We ran hybrid DFT (HSE06) on C1 Si8 Sn1 in R3m, No. 160 and found that its volume per atom is 19 A^3/atom.
When carbon diselenide in Pnma, No. 62 is calculated with HSE06+D3, the theoretical energy band gap is 3.2 eV.
When InSb in Cmcm is calculated with DFT (r2SCAN), the mass per unit volume is 6.831 g/cm³, the mean nearest-neighbor separation is 2.968 Å, the cell length a is 6.078 Å, the lattice parameter b is 6.165 Å, the length of lattice vector c is 18.42 Å and the shortest distance between indium and a neighbouring atom is 3.019 Å. In the lab, InSb (F-43m) shows a density of 5.775 g/cm³ (298 K).
We ran DFT (PBEsol) on Re1 S3 Se1 W1 in P3m1, No. 156 and found that its total magnetic moment per atom is 0.0 μ_B/atom.
When diindium trioxide in C2/m, No. 12 is calculated with SCAN+rVV10, the hole effective mass (harmonic mean over directions) is 1.211 m₀.
When BaRhAsO6 in P-31c is calculated with DFT (r2SCAN), the electron effective mass m* is 2.88 m₀.
We ran MACE-MPA-0 (machine-learned potential) on Fe3 Mn1 Ni8 in Fmmm, No. 69 and found that its shear modulus (VRH average) is 96.51 GPa, its modulus of elasticity (Hill average) is 246.8 GPa, its polycrystalline Poisson's ratio ν (Hill average) is 0.279, its isotropic aggregate V_P is 6.089 km s⁻¹, its v_t (polycrystal) is 3.374 km s⁻¹ and its Debye temperature from elastic wave velocities is 498.7 K.
We ran DFT-LDA on Co4 Pt1 in I4/m, No. 87 and found that its total magnetic moment per atom is 1.4 μ_B/atom.
We ran mBEEF on Ca2 Cd1 O3 in P-3m1, No. 164 and found that its volume per atom is 14 A^3/atom.
When Mn1 Pt1 S1 Se3 in Pm, No. 6 (spin-parallel state) is calculated with DFT-LDA, the total magnetic moment per atom is 0.4 μ_B/atom.
We ran HSE03 on Sn3 Ta1 Te8 in P-3m1, No. 164 and found that its theoretical energy band gap is 0.0 eV.
We ran DFT (PBEsol) on CrSb2 in Pnn2 (+2% uniaxial strain along [100]) and found that its total magnetic moment per atom is 0.0 μ_B/atom. Experimentally, unstrained CrSb2 (I4/mcm) has a saturation moment per atom of 0.4 μB (saturation moment).
When trizinc dinitride in I4/mmm, No. 139 (using the Mn3N2 cell parameters) is calculated with DFT (r2SCAN), the density of electronic states g(E) within roughly 0.2 eV on either side of the Fermi level is 0.240 states/eV per atom.
When Ca1 Pb2 Te3 in Immm, No. 71 is calculated with WC (remark: doubtful: it includes the strain energy of another functional's geometry), the formation energy is -0.8 eV/atom.
When Mo1 Nb1 O6 Ti1 in P-31c, No. 163 is calculated with hybrid DFT (HSE06) (remark: not the ground state), the total magnetic moment per atom is 0.3 μ_B/atom.
When O8 P2 Zn3 in P-1, No. 2 ([010] axis strained uniaxially by -1.5%) is calculated with MACE-MPA-0 (machine-learned potential), the volume per atom is 12 A^3/atom. When unstrained O8 P2 Zn3 (C2/c) is measured, the volume is 12.80 Å³/atom (diffraction).
We ran HSE06+D3(BJ) on titanium(IV) telluride in P6_3mc, No. 186 and found that its density of electronic states g(E) within roughly 0.2 eV on either side of the Fermi level is 0.287 states/eV per atom.
We ran TPSS on Al1 Ca2 O6 Rh1 in C2/m, No. 12 (remark: doubtful: it includes the strain energy of another functional's geometry) and found that its formation energy is -2.3 eV/atom.
When MoCr4Ga in F-43m is calculated with optPBE-vdW, the volume per atom is 13 A^3/atom.
When 2H-YCuO2 in P63/mmc is calculated with MACE-MPA-0 (machine-learned potential), the volume per atom is 16 A^3/atom.
When magnesium gallium oxide in Cmce, No. 64 is calculated with hybrid DFT (HSE06), the theoretical smallest direct gap is 3.807 eV.
When a two-dimensional crystal of Mo1 O6 W1 (in-plane strain: +1%, biaxial) is calculated with SCAN (remark: doubtful), the E_vac − E_VBM is 9.2 eV.
When Ga2 La1 Ni1 Pt4 in R-3m, No. 166 is calculated with PET-OMat-S (machine-learned potential), the single-crystal elastic constant C44 is 36.29 GPa, the polycrystalline Poisson's ratio ν (Hill average) is 0.379, the isotropic aggregate V_P is 3.664 km s⁻¹, the v_t (polycrystal) is 1.619 km s⁻¹ and the Debye temperature from elastic wave velocities is 209.0 K.
We ran DFT (PBEsol) on Cu2 Hg1 O4 Si1 in Pmn2_1, No. 31 ([010] axis strained uniaxially by -0.75%) and found that its strain energy E_s is 0.235 meV atom⁻¹ and its uniaxial stress σ (positive in tension) is -0.498 GPa.